Calculated properties

* PbGe (space group F-43m), on the lattice of SnGe: LAK N(E) within ~0.2 eV of EF 0.110 states/eV per atom
* NiFe (space group R-3m): LDA N(E) within ~0.2 eV of EF 0.931 states/eV per atom, mean magnitude of the group velocity on the Fermi surface 3.476 10⁵ m/s, near-EF spin polarization -43.06 %, maximum site-projected spin moment 2.401 μB [lab value: Fe0.5Ni0.5 (alloy, Fm-3m): ordered moment 2.6 μB (for Fe, neutron diffraction and magnetometry)]
* CrNbS4 (space group P-6m2), +2.4% biaxial strain in the (0001) plane: r2SCAN+rVV10 (remark: doubtful) N(E) within ~0.2 eV of EF 0.558 states/eV per atom, strain-induced change in total energy 15.75 meV/atom, mean biaxial stress (tension positive) 5.527 GPa
* ordered Ta0.5Nb0.5C (space group P-6m2, hexagonal), on the lattice of TaNbN2: TPSS N(E) within ~0.2 eV of EF 0.791 states/eV per atom
* Ni4Al3Pt (space group Im-3m): LDA N(E) within ~0.2 eV of EF 0.507 states/eV per atom
* ZrNiAuIn (space group P4mm, tetragonal): PBEsol N(E) within ~0.2 eV of EF 0.439 states/eV per atom, mean magnitude of the group velocity on the Fermi surface 5.390 10⁵ m/s
* VNiSi (space group F-43m, cubic), on the lattice of TaNiSi: LAK N(E) within ~0.2 eV of EF 1.145 states/eV per atom, mean magnitude of the group velocity on the Fermi surface 1.425 10⁵ m/s, near-EF spin polarization 99.87 %, maximum site-projected spin moment 1.128 μB
* Ba2HfReO6 (space group P4/mmm, tetragonal): rSCAN N(E) within ~0.2 eV of EF 0.262 states/eV per atom
* ZrTaSiGe (space group Pmm2, orthorhombic): PBE N(E) within ~0.2 eV of EF 0.429 states/eV per atom
* TeCrO6 (space group Amm2, orthorhombic), on the lattice of WCrO6: rev-vdW-DF2 N(E) within ~0.2 eV of EF 0.235 states/eV per atom
* ZrW3Si4 (space group Pmm2): revPBE N(E) within ~0.2 eV of EF 0.429 states/eV per atom
* tetragonal LaC2 (space group I4/mmm), +0.8% uniaxial strain along [001]: PBEsol N(E) within ~0.2 eV of EF 0.337 states/eV per atom, mean magnitude of the group velocity on the Fermi surface 7.389 10⁵ m/s, strain-induced change in total energy 1.031 meV/atom, σ_uniaxial (tensile > 0) 2.807 GPa
* ZrSeTe, isolated sheet: LDA N(E) within ~0.2 eV of EF 0.218 states/eV per atom
* face-centered cubic Cu: PBEsol N(E) within ~0.2 eV of EF 0.310 states/eV per atom, mean magnitude of the group velocity on the Fermi surface 10.70 10⁵ m/s, elastic stiffness constant C11 201.4 GPa, elastic stiffness constant C12 154.6 GPa, elastic stiffness constant C44 91.16 GPa [lab value: C11 168.3 GPa (single crystal, 298 K), C12 121.4 GPa (fcc), C44 75.3 GPa]
* InAg3 (space group Fm-3m, cubic): LDA N(E) within ~0.2 eV of EF 0.261 states/eV per atom
* fluorite-type CoSi2 (space group Fm-3m, cubic), at 10 GPa: PBE N(E) within ~0.2 eV of EF 0.333 states/eV per atom, mean magnitude of the group velocity on the Fermi surface 7.589 10⁵ m/s